Simulation summary

Cs2KVF6 (Fm-3m) by r2SCAN+U → volume 18.5 Å³/atom [experiment: volume = 18.51 Å³/atom (diffraction)]
BiSbSm₂Y₂ (I4mm) by r2SCAN meta-GGA → volume 30.0 Å³/atom
BiCsTl₂ (Fm3̄m) by DFT (PBE) → volume 37.9 Å³/atom
Os₂Pa₂Sn (P4/mbm) by r2SCAN meta-GGA → volume 21.0 Å³/atom